Computed values

formula & symmetry & case & method & remark & result & measured \\
\hline
tetragonal intermetallic UFe4Sn2 & P42/mnm & - & DFT (PBEsol) & doubtful & calculated bandgap energy 0.00 eV & - \\
Ti3Nb2Al2C3 & R3m & - & r2SCAN meta-GGA & - & length of lattice vector a 3.081 Å; unit-cell edge length c 48.87 Å & - \\
monoclinic CaLaN4 (calcium lanthanum nitride) & C2 & - & DFT-LDA & - & D(E) averaged from about 0.4 eV below to about 0.4 eV above E_F 0.434 states/eV per atom & - \\
Ta4CoAl & P4/mcc & neutral Ta vacancy, 24-atom cell & HSE06 hybrid DFT & - & D(E) averaged from about 0.4 eV below to about 0.4 eV above E_F 0.589 states/eV per atom & - \\
hexagonal barium nickelate & P63mc & substitutional Si on the Ni site (SiNi), site fraction 1/6 & sX-LDA & - & calculated maximum bandgap in the neighbourhood of the Fermi energy 3.172 eV; calculated energy of the lowest unoccupied state relative to the highest occupied state 3.172 eV & - \\
monoclinic HfS2Cl2 & C2/m & ultrathin sheet, 1 monolayer & HSE06+D3 & - & CBM depth below vacuum 3.95 eV & - \\
tetragonal Al8Ge (aluminum germanide) & I4/mmm & - & r2SCAN meta-GGA & doubtful & D(E) averaged from about 0.4 eV below to about 0.4 eV above E_F 0.416 states/eV per atom & - \\
monoclinic intermetallic Sc2Cu2Zn3 (100) & C2/m & 8.3 Å thick layer & vdW-DF3-opt1 & doubtful: it includes the strain energy of another functional's geometry & surface energy γ 1.56 J/m² & - \\
SnGeO4 & C2/m & (001) surface, 14.8 Å film & DFT-LDA & - & IP 8.38 eV & - \\
orthorhombic intermetallic Ta5NbW6 & Immm & neutral W-site vacancy (VW) (next to 1 Nb and 7 Ta), 24-atom supercell, referenced to the pure elements & HSE06 hybrid DFT & doubtful: it includes the strain energy of another functional's geometry & formation energy 3.59 eV & - \\
tetragonal AgCuTl2Cl6 (silver copper thallium chloride) & I4/mmm & neutral antisite Tl on the Cl sublattice (TlCl) (site 1 of 2), calculated in a cell of 30 atoms & BLYP & - & D(E) averaged from about 0.4 eV below to about 0.4 eV above E_F 0.282 states/eV per atom & - \\
BeCu & Pm-3m & (110) surface, 20.7 Å film & HSE06 hybrid DFT & - & calculated bandgap energy 0.00 eV & - \\
orthorhombic nickel germanide & Pnma & - & r2SCAN meta-GGA & - & length of lattice vector a 5.320 Å; lattice parameter b 3.446 Å; unit-cell edge length c 5.798 Å; mass density 8.207 g cm⁻³; average distance from each atom to its closest neighbor 2.324 Å; average distance between Ni and its 10 nearest neighbours 2.560 Å & a = 5.4, b = 3.45, c = 5.85 Å (powder, X-ray diffraction, on the paper's own axes) \\
rhombohedral ordered InP0.375As0.625 & R3m & neutral antisite As on the P sublattice (AsP) (site 2 of 3), 48-atom supercell, referenced to the pure elements & HSE06 hybrid DFT & doubtful: it includes the strain energy of another functional's geometry & formation energy -0.13 eV & - \\
trigonal In5GaAs4Sb2 & P3m1 & substitutional Sn on the As site (SnAs) (site 1 of 4), site fraction 1/12 & DFT (PBEsol) & - & ΔE_sub 1.06 eV & - \\
tetragonal Ca2Pd4InSb3 (calcium palladium indium antimonide) & P-4m2 & neutral antisite Sb on the Ca sublattice (SbCa), calculated in a cell of 30 atoms & HISS & - & D(E) averaged from about 0.4 eV below to about 0.4 eV above E_F 0.365 states/eV per atom & - \\
monoclinic Sc3PTe & P21/m & - & r2SCAN meta-GGA & - & length of lattice vector a 6.403 Å; lattice parameter b 3.929 Å; unit-cell edge length c 8.695 Å; mass density 4.477 g cm⁻³; average distance from each atom to its closest neighbor 2.733 Å; lattice parameter β (conventional cell) 95.67 deg & - \\
ilmenite lithium niobate & - & substitutional Re on the Nb site (ReNb), site fraction 1/8 & HSE06 hybrid DFT & - & calculated maximum bandgap in the neighbourhood of the Fermi energy 2.452 eV; calculated energy of the lowest unoccupied state relative to the highest occupied state 1.579 eV; total magnetic moment per cell 2 Bohr magnetons; maximum spin magnetic moment on a single atom 1.589 Bohr magnetons & undoped LiNbO3 (R3c): band gap = 4.0 eV (approximate value) \\
trigonal intermetallic CoPt & P-3m1 & - & MACE-MPA-0 (machine-learned potential) & - & lowest q = 0 optical phonon frequency ν_opt (minus sign if imaginary) 38.75 cm^-1 & - \\
Ag2PdSn & P-6m2 & (11-20) surface, 9.0 Å film & PET-OMAD-S (machine-learned potential) & - & surface energy γ 0.63 J/m² & - \\
orthorhombic WTiMo2Se8 (tungsten titanium molybdenum selenide) & Pmm2 & neutral Se-site vacancy (VSe) (next to 2 Mo and 1 Ti), 24-atom supercell, referenced to the pure elements & HSE06 hybrid DFT & doubtful: it includes the strain energy of another functional's geometry & formation energy 2.18 eV & - \\
monoclinic Li3Ba2NbN4 (lithium barium niobium nitride) & C2/c & - & DFT-LDA & doubtful: it includes the strain energy of another functional's geometry & E_f -1.29 eV atom⁻¹ & - \\
tetragonal intermetallic Ti5Ir3 & P4/mmm & - & r2SCAN meta-GGA & - & length of lattice vector a 3.070 Å; unit-cell edge length c 12.85 Å & - \\
cubic intermetallic NbFe2In (110) & Fm-3m & 4.3 Å thick layer & HISS & - & calculated bandgap energy 0.00 eV & - \\
monoclinic CaMnF6 (calcium manganese fluoride) & C2/m & (010)-oriented surface, 5.7 Å thick layer & HSE06 hybrid DFT & - & IP 10.19 eV & - \\
monoclinic Tl2RuCl2Br4 (110) & C2/m & 22.6 Å thick layer & PBEsol+DMFT & - & largest paramagnetic-state d-shell local moment at long times 1.724 Bohr magnetons; max. instantaneous d moment 2.123 Bohr magnetons & - \\
monoclinic intermetallic Hf2V3Mo2 & C2/m & - & PBEsol+DMFT & - & largest paramagnetic-state d-shell local moment at long times 0.712 Bohr magnetons; max. instantaneous d moment 2.041 Bohr magnetons; quasiparticle mass enhancement 1.406 & - \\
monoclinic Sr2Ir2Si (strontium iridium silicide) & C2/c & - & r2SCAN meta-GGA & - & length of lattice vector a 9.859 Å; lattice parameter b 6.190 Å; unit-cell edge length c 7.442 Å; mass density 8.731 g cm⁻³; average distance from each atom to its closest neighbor 2.699 Å; lattice parameter β (conventional cell) 100.1 deg & - \\
MnPd14Au & P4/mmm & neutral Au-on-Pd antisite (site 3 of 5), 32-atom cell & TASK & - & D(E) averaged from about 0.4 eV below to about 0.4 eV above E_F 1.109 states/eV per atom; degree of spin polarisation around E_F -24.71 %; total magnetic moment per cell 16.64 Bohr magnetons; maximum spin magnetic moment on a single atom 4.362 Bohr magnetons & - \\
monoclinic Ta5WC6 (tantalum tungsten carbide) & C2/m & (100)-oriented surface, 14.1 Å thick layer & HSE06 hybrid DFT & - & D(E) averaged from about 0.2 eV below to about 0.2 eV above E_F 0.209 states/eV per atom & - \\
triclinic TiAgF6 (titanium silver fluoride) & P-1 & - & r2SCAN meta-GGA & - & maximum spin magnetic moment on a single atom 0.647 Bohr magnetons & - \\
cubic palladium silicide & Fm-3m & substitutional Bi on the Si site (BiSi), site fraction 1/8 & AM05 & - & D(E) averaged from about 0.4 eV below to about 0.4 eV above E_F 0.512 states/eV per atom & - \\